{"compound": "ordered Cd0.5Hg0.5S", "space_group": "R3m, rhombohedral", "system": "at 4.5 GPa", "method": "HISS", "V/N [A^3/atom]": 24}
{"compound": "ordered In0.5Al0.5P0.75Sb0.25", "space_group": "Amm2, orthorhombic", "method": "PET-OMat-S (machine-learned potential)", "lowest Γ-point phonon frequency excluding acoustic modes (imaginary reported as negative) [1/cm]": 46.90, "average κ_L at 300 K [W/(m·K)]": 15.58, "isotopically pure lattice thermal conductivity κ_pure at 300 K, averaged over x, y and z [W/(m·K)]": 15.67}
{"compound": "LaCu4In", "space_group": "F-43m, cubic", "method": "MACE-MPA-0 (machine-learned potential)", "remark": "without LO-TO splitting", "ω_max(Γ) [1/cm]": 202}
{"compound": "Pt2Cu", "space_group": "P63/mmc", "method": "HSE06 hybrid DFT", "calculated bandgap [eV]": 0.0}
{"compound": "TiSeTe", "space_group": "P-3m1", "method": "HSE06+D3(BJ)", "N(E) within ~0.2 eV of E_F [states/eV per atom]": 0.288}
{"compound": "CdHg5S2Se4", "space_group": "P1", "system": "+0.5% biaxial strain in the (001) plane", "method": "DFT (PBEsol)", "E_strained − E_unstrained [meV atom⁻¹]": 0.319, "mean in-plane normal stress in the tension-positive convention [GPa]": 0.369}
{"compound": "Na3TeF", "space_group": "Pm-3m, cubic", "system": "-2.4% biaxial strain in the (001) plane", "method": "HSE06+BSE", "n_BSE(589 nm)": 2.366}
{"compound": "ordered Mo0.5W0.5Ge2", "space_group": "Cmmm, orthorhombic", "method": "r2SCAN meta-GGA", "N(E) within ~0.2 eV of E_F [states/eV per atom]": 0.180}
{"compound": "CdPSeS2", "space_group": "C2/m", "method": "HSE06+D3", "calculated bandgap [eV]": 2.6}
{"compound": "Cu2Ga2GeO6", "space_group": "C2/m, monoclinic", "system": "at 9 GPa", "method": "HSE06 hybrid DFT", "V/N [A^3/atom]": 11}
{"compound": "CaIr2SiGe", "space_group": "I4mm, tetragonal", "system": "+2% biaxial strain in the (100) plane, other dimensions held", "method": "PET-OMat-S (machine-learned potential)", "E_strained − E_unstrained [meV atom⁻¹]": 11.55, "mean in-plane normal stress in the tension-positive convention [GPa]": 4.988}
{"compound": "CuPbGeAs3", "space_group": "P1, triclinic", "method": "MACE-MPA-0 (machine-learned potential)", "V/N [A^3/atom]": 25}
{"compound": "AgBrCl", "space_group": "P21/m, monoclinic", "method": "rVV10", "lowest Γ-point phonon frequency excluding acoustic modes (imaginary reported as negative) [1/cm]": 29.85}
{"compound": "K2CdBr2Cl2", "space_group": "C2/m, monoclinic", "system": "-1.5% biaxial strain in the (001) plane", "method": "HSE06 hybrid DFT", "distance from bromine to the furthest atom in its first coordination sphere [angstrom]": 2.855, "lattice strain perpendicular to the (001) planes [%]": 1.423}
{"compound": "BaIn2AgZn", "space_group": "I4mm, tetragonal", "system": "on the lattice of BaMg2AgZn", "method": "r2SCAN meta-GGA", "N(E) within ~0.2 eV of E_F [states/eV per atom]": 0.487}
{"compound": "AuAlS2", "space_group": "R-3m, rhombohedral", "method": "r2SCAN0", "calculated bandgap [eV]": 3.5}
{"compound": "ordered Mg0.4Cd0.4Zn0.2S", "space_group": "Cm, monoclinic", "method": "HSE06 hybrid DFT", "V/N [A^3/atom]": 23}
{"compound": "In3Sn", "space_group": "Pm-3m, cubic", "method": "r2SCAN meta-GGA", "remark": "doubtful", "N(E) within ~0.2 eV of E_F [states/eV per atom]": 0.418, "⟨v_F⟩ [10⁵ m/s]": 11.49}
{"compound": "Ti4In", "space_group": "Immm, orthorhombic", "method": "r2SCAN meta-GGA", "N(E) within ~0.4 eV of E_F [states/eV per atom]": 1.140}
{"compound": "lithium nitride (Li3N)", "space_group": "Pm-3m, cubic", "system": "+1% uniaxial strain along [001]", "method": "WC", "calculated bandgap [eV]": 0.8, "observed": "unstrained Li3N (P6/mmm): band gap = 2.2 eV (300 K)"}
{"compound": "Al2BP2As", "space_group": "I-4m2, tetragonal", "method": "DFT-LDA", "CBM effective mass [m₀]": 0.32}
{"compound": "Ga2SeTe2", "space_group": "Imm2", "method": "PET-MAD-S 1.6 (machine-learned potential)", "E_form [eV/atom]": -0.5}
{"compound": "Ag5Sn", "space_group": "R32", "system": "+3.6% biaxial strain in the (10-10) plane", "method": "DFT (PBEsol)", "V/N [A^3/atom]": 18}
{"compound": "Au2GeSSe2", "space_group": "Cmc21, orthorhombic", "method": "r2SCAN meta-GGA", "CBM effective mass [m₀]": 0.59}
{"compound": "AuCuS", "space_group": "Cmcm, orthorhombic", "method": "DFT (PBEsol)", "lowest Γ-point phonon frequency excluding acoustic modes (imaginary reported as negative) [1/cm]": 51.14}
{"compound": "LaZr2N3", "space_group": "I4/mmm, tetragonal", "method": "DFT (PBEsol)", "lowest Γ-point phonon frequency excluding acoustic modes (imaginary reported as negative) [1/cm]": -200.1}
{"compound": "ZrInZn2", "space_group": "I-4m2, tetragonal", "method": "HISS", "calculated bandgap [eV]": 0.0}
{"compound": "Si2CN4", "space_group": "Aea2, orthorhombic", "method": "DFT (PBEsol)", "lowest Γ-point phonon frequency excluding acoustic modes (imaginary reported as negative) [1/cm]": 94.54}
{"compound": "Sr2SbI", "space_group": "R-3m, rhombohedral", "method": "SCAN+rVV10", "hole effective mass m_h* harmonically averaged over directions [m₀]": 0.546}
{"compound": "LaTi2Ir3", "space_group": "P4/mmm, tetragonal", "method": "r2SCAN meta-GGA", "V/N [A^3/atom]": 17}
{"compound": "LiCd2InTe4", "space_group": "I-42m, tetragonal", "method": "HSE06 hybrid DFT", "a-axis length [angstrom]": 6.523, "lattice constant c [angstrom]": 12.88, "D_calc [g/cm3]": 5.194, "mean nearest-neighbour distance [angstrom]": 2.789, "average distance d_avg from Te to the 4 nearest atoms [angstrom]": 2.813}
{"compound": "silica (SiO2)", "space_group": "C2221, orthorhombic", "method": "HSE06 hybrid DFT", "calculated min. direct gap [eV]": 7.517, "observed": "SiO2 (P42/mnm): optical gap = 8.75 eV (single crystal, 290 K, optical absorption threshold)"}